{"compound": "GeBiSbSe₄", "space_group": "R3m", "system": "two-dimensional structure, 1 layer", "method": "PW91", "remark": "doubtful", "valence band maximum below the vacuum level [eV]": 5.10}
{"compound": "TiO₂", "space_group": "Pnma", "system": "(001) facet, 13.6 Å film", "method": "r²SCAN", "valence band maximum below the vacuum level [eV]": 6.91, "expt.": "TiO2 (P42/mnm): ionisation energy 7.36 eV (single crystal, (001) face, photoelectron spectroscopy)"}
{"compound": "HfZrS4", "space_group": "C2/m", "system": "sheet, 1 layer", "method": "HSE06", "valence band maximum below the vacuum level [eV]": 6.94}
{"compound": "AgCuI₂", "space_group": "P2₁/m", "system": "two-dimensional structure, 2 layers", "method": "rSCAN", "valence band maximum below the vacuum level [eV]": 5.22}
{"compound": "MgSiO₃", "system": "thin (100)-oriented layer, about 12 Å thick (on the ordered crystal's own axes), with S for the outermost O", "method": "HSEsol", "valence band maximum below the vacuum level [eV]": 6.66}
{"compound": "GeSb2Te4", "space_group": "R3m", "system": "sheet, 1 layer", "method": "r²SCAN", "remark": "doubtful", "valence band maximum below the vacuum level [eV]": 4.69}
{"compound": "anatase-type ZrO₂", "system": "(110) facet, 5.7 Å film", "method": "GGA-PBEsol", "valence band maximum below the vacuum level [eV]": 6.71}
{"compound": "ordered SnMg₀.₅Cd₀.₅O₂", "system": "two-dimensional structure", "method": "WC", "remark": "doubtful", "valence band maximum below the vacuum level [eV]": 5.11}
{"compound": "CsI₃", "space_group": "Pnma", "system": "(010) facet, 13.6 Å film", "method": "PBE0@PBE", "valence band maximum below the vacuum level [eV]": 6.72}
{"compound": "ordered Al₀.₇₅Ga₀.₂₅Te", "system": "two-dimensional structure", "method": "r²SCAN", "valence band maximum below the vacuum level [eV]": 5.07}
{"compound": "MgIn₂HfO₆", "space_group": "P3̄m1", "system": "(112̄0) facet, 7.0 Å film", "method": "r²SCAN", "valence band maximum below the vacuum level [eV]": 6.05}
{"compound": "Hf₂ZrSe₆", "space_group": "P3̄1m", "system": "two-dimensional structure, 3 layers", "method": "PBE+D3(BJ)", "valence band maximum below the vacuum level [eV]": 5.45}
{"compound": "WSSe", "space_group": "P3̄m1", "system": "two-dimensional structure, 1 layer", "method": "GGA-PBE", "remark": "doubtful", "valence band maximum below the vacuum level [eV]": 5.74}
{"compound": "ordered AlP₀.₅Sb₀.₅", "space_group": "R3m", "system": "(112̄0) facet, 8.3 Å film", "method": "r²SCAN", "valence band maximum below the vacuum level [eV]": 5.37}
{"compound": "Li2CaSiO4", "space_group": "I-42m", "system": "(100) surface, 10.0 Å film", "method": "r²SCAN", "valence band maximum below the vacuum level [eV]": 7.10}
{"compound": "BiSbSe3", "system": "neutral Se vacancy (next to 3 Bi and 3 Sb) in a sheet, 35-atom cell", "method": "HSEsol", "remark": "doubtful", "valence band maximum below the vacuum level [eV]": 5.86}
{"compound": "hexagonal ZnS", "system": "(112̄0) facet, 5.8 Å film", "method": "r²SCAN", "valence band maximum below the vacuum level [eV]": 6.46, "expt.": "ZnS (phase not stated): ionisation energy 7.6 eV"}
{"compound": "MoSSe", "system": "As atom occupying a S lattice site in a sheet, 25% As", "method": "HSE06", "remark": "doubtful", "valence band maximum below the vacuum level [eV]": 5.55}
{"compound": "InBiSb₄Se₆Te₃", "system": "two-dimensional structure", "method": "HSE06", "remark": "doubtful", "valence band maximum below the vacuum level [eV]": 5.74}
{"compound": "AlBN₂", "system": "thin (112̄0)-oriented layer, about 9 Å thick ({110} on the underlying cubic axes), with Sb for the outermost N", "method": "GGA-PBEsol", "valence band maximum below the vacuum level [eV]": 4.78}
{"compound": "hexagonal GeO₂", "system": "(0001) facet, 9.6 Å film", "method": "r2SCAN+rVV10", "valence band maximum below the vacuum level [eV]": 8.71}
{"compound": "In₂S₃", "system": "two-dimensional structure", "method": "HSE06", "valence band maximum below the vacuum level [eV]": 7.51}
{"compound": "ordered PbS₀.₇₅Te₀.₂₅", "space_group": "C2/m", "system": "(100) facet, 21.3 Å film", "method": "GGA-PBE", "valence band maximum below the vacuum level [eV]": 5.13}
{"compound": "MoSTe", "space_group": "P3̄m1", "system": "two-dimensional structure, 3 layers", "method": "HSE06", "remark": "doubtful", "valence band maximum below the vacuum level [eV]": 3.95}